Calculated properties

When rhombohedral Sc<sub>2</sub>SeTe<sub>2</sub> in R3m, No. 160 is calculated with MACE-MPA-0+D3(BJ) (machine-learned potential) (remark: without LO-TO splitting), the ω<sub>max</sub>(Γ) is 247 1/cm.
We ran MACE-MPA-0 (machine-learned potential) on hexagonal VNbC<sub>2</sub> in P-6m2, No. 187 (remark: without LO-TO splitting) and found that its ω<sub>max</sub>(Γ) is 574 1/cm.
We ran rVV10 on CsCl-type AuCd (remark: without LO-TO splitting) and found that its ω<sub>max</sub>(Γ) is 108 1/cm.
We ran PET-OMAD-S (machine-learned potential) on orthorhombic ordered Hf<sub>0.5</sub>Zr<sub>0.5</sub>SiO<sub>4</sub> in C222, No. 21 (+1% uniaxial strain along [100], other dimensions held) (remark: without LO-TO splitting) and found that its ω<sub>max</sub>(Γ) is 875 1/cm. When unstrained Hf0.5Zr0.5SiO4 (alloy, I41/amd) is measured, the highest zone-centre phonon is 1014 cm⁻¹ (Raman spectroscopy).
We ran MACE-MPA-0 (machine-learned potential) on monoclinic BaPbZr<sub>2</sub>O<sub>6</sub> in Cm, No. 8 (remark: without LO-TO splitting) and found that its ω<sub>max</sub>(Γ) is 701 1/cm.
We ran PET-MAD-S 1.6 (machine-learned potential) on monoclinic Ga<sub>2</sub>AlBN<sub>4</sub> in Cm, No. 8 (remark: without LO-TO splitting) and found that its ω<sub>max</sub>(Γ) is 833 1/cm.
When tetragonal NbP (niobium phosphide) in I4<sub>1</sub>md, No. 109 is calculated with optB88-vdW (remark: without LO-TO splitting), the ω<sub>max</sub>(Γ) is 382 1/cm. Measurements on it find a highest zone-centre phonon of 389.2 cm⁻¹ (non-centrosymmetric body-centred tetragonal (NbAs type), single crystal, 300 K, polarized micro-Raman).
When AlInGa4As6 in Cm, #8 (+1.2% (001) biaxial strain) is calculated with MACE-MPA-0 (machine-learned potential) (remark: without LO-TO splitting), the ω<sub>max</sub>(Γ) is 321 1/cm.
We ran PET-OMat-S (machine-learned potential) on monoclinic Ti<sub>5</sub>Nb<sub>2</sub>NiSi<sub>8</sub> in Pm, No. 6 (remark: without LO-TO splitting) and found that its ω<sub>max</sub>(Γ) is 440 1/cm.
When cubic ordered Na<sub>0.5</sub>Li<sub>0.5</sub>V<sub>2</sub>O<sub>4</sub> in F-43m, No. 216 is calculated with PET-OMat-S (machine-learned potential) (remark: without LO-TO splitting), the ω<sub>max</sub>(Γ) is 637 1/cm.
When tetragonal CsCd<sub>4</sub>As<sub>3</sub> in P4/mmm, No. 123 is calculated with PBE (remark: without LO-TO splitting), the ω<sub>max</sub>(Γ) is 175 1/cm.
We ran MACE-MPA-0 (machine-learned potential) on monoclinic ordered Mg<sub>0.5</sub>Zn<sub>0.5</sub>TiO<sub>3</sub> in Cm, No. 8 (remark: without LO-TO splitting) and found that its ω<sub>max</sub>(Γ) is 803 1/cm.
We ran PBE on orthorhombic BiSbO<sub>4</sub> (bismuth antimonate) in Cmmm, No. 65 (remark: doubtful; without LO-TO splitting) and found that its ω<sub>max</sub>(Γ) is 664 1/cm. Measurements on BiSbO4 (C2/c) find a highest zone-centre phonon of 783 cm⁻¹ (powder, Raman).
We ran PBE+D3(BJ) on As2Se3 in C2/m (remark: without LO-TO splitting) and found that its ω<sub>max</sub>(Γ) is 242 1/cm.
We ran PET-MAD-S 1.6+D3(BJ) (machine-learned potential) on hexagonal WSTe in P-6m2, No. 187 (-1.2% biaxial strain in the (0001) plane) (remark: without LO-TO splitting) and found that its ω<sub>max</sub>(Γ) is 417 1/cm.
We ran PBEsol on tetragonal ordered Hf<sub>0.75</sub>Ti<sub>0.25</sub>O<sub>2</sub> in P-4m2, No. 115 (remark: without LO-TO splitting) and found that its ω<sub>max</sub>(Γ) is 706 1/cm.
When hexagonal ordered Hg<sub>0.5</sub>Zn<sub>0.5</sub>S in P6<sub>3</sub>mc, No. 186 (+1.6% uniaxial strain along [11-20]) is calculated with Stillinger-Weber (force field) (remark: without LO-TO splitting), the ω<sub>max</sub>(Γ) is 449 1/cm.
We ran LDA on trigonal Ge<sub>2</sub>Ga<sub>2</sub>S<sub>5</sub> in P-3m1, No. 164 (remark: without LO-TO splitting) and found that its ω<sub>max</sub>(Γ) is 325 1/cm.
When B1 zirconium mononitride (+4.5% biaxial strain in the (110) plane) is calculated with RPBE (remark: without LO-TO splitting), the ω<sub>max</sub>(Γ) is 441 1/cm.
When tetragonal Fe<sub>5</sub>Co<sub>4</sub>Mn in P4/mmm, No. 123 is calculated with MACE-MPA-0 (machine-learned potential) (remark: without LO-TO splitting), the ω<sub>max</sub>(Γ) is 253 1/cm.
We ran PBEsol on tetragonal Hf<sub>2</sub>Au in I4/mmm, No. 139 (+1.5% biaxial strain in the (001) plane) (remark: without LO-TO splitting) and found that its ω<sub>max</sub>(Γ) is 166 1/cm.
We ran PET-OMAD-S (machine-learned potential) on cubic STO (remark: without LO-TO splitting) and found that its ω<sub>max</sub>(Γ) is 520 1/cm. In the lab, it shows a highest zone-centre phonon of 546 cm⁻¹ (cubic perovskite, earlier experimental reports).
When trigonal ordered Si<sub>0.5</sub>Ge<sub>0.5</sub> in P3m1, No. 156 (at 2 GPa) is calculated with PBE (remark: without LO-TO splitting), the ω<sub>max</sub>(Γ) is 487 1/cm. Experiment gives Si0.5Ge0.5 (diamond-type random alloy, Fd-3m) a highest zone-centre phonon of 490 cm⁻¹ (film, 300 K, Raman scattering).
We ran PBEsol on trigonal ordered CdS<sub>0.5</sub>Te<sub>0.5</sub> in P3m1, No. 156 (+2% biaxial strain in the (0001) plane) (remark: without LO-TO splitting) and found that its ω<sub>max</sub>(Γ) is 253 1/cm.
We ran r2SCAN on B2 AuZn in Pm-3m (+2% biaxial strain in the (001) plane) (remark: without LO-TO splitting) and found that its ω<sub>max</sub>(Γ) is 139 1/cm.
When Al2NP in P3m1 (+4.5% shear strain between [0001] and [1-100]) is calculated with PBEsol (remark: without LO-TO splitting), the ω<sub>max</sub>(Γ) is 646 1/cm.
We ran PET-MAD-S 1.6 (machine-learned potential) on trigonal ordered In<sub>0.25</sub>Ga<sub>0.25</sub>Al<sub>0.5</sub>Sb in P3m1, No. 156 (remark: without LO-TO splitting) and found that its ω<sub>max</sub>(Γ) is 322 1/cm.
When hexagonal InS (indium monosulfide) in P-6m2, No. 187 is calculated with r2SCAN+rVV10 (remark: without LO-TO splitting), the ω<sub>max</sub>(Γ) is 296 1/cm. As measured, InS (Pnnm) has a highest zone-centre phonon of 317.6 cm⁻¹ (single crystal, 300 K, Raman scattering).
We ran GFN1-xTB (tight binding) on Ge3Si in C2/m (-1.6% biaxial strain in the (100) plane) (remark: without LO-TO splitting) and found that its ω<sub>max</sub>(Γ) is 405 1/cm.
We ran PBE on MgO (magnesia) (+1% biaxial strain in the (001) plane) (remark: without LO-TO splitting) and found that its ω<sub>max</sub>(Γ) is 389 1/cm. As measured, unstrained MgO (rocksalt, Fm-3m) has a highest zone-centre phonon of 396 cm⁻¹ (single crystal, 300 K, infrared spectroscopic ellipsometry).
We ran MACE-MPA-0+D3(BJ) (machine-learned potential) on rhombohedral AlCdInO<sub>4</sub> in R3m, No. 160 (remark: without LO-TO splitting) and found that its ω<sub>max</sub>(Γ) is 653 1/cm.
We ran PBE on CdHgSe2 in P3m1 (+1.5% uniaxial strain along [1-100]) (remark: without LO-TO splitting) and found that its ω<sub>max</sub>(Γ) is 168 1/cm.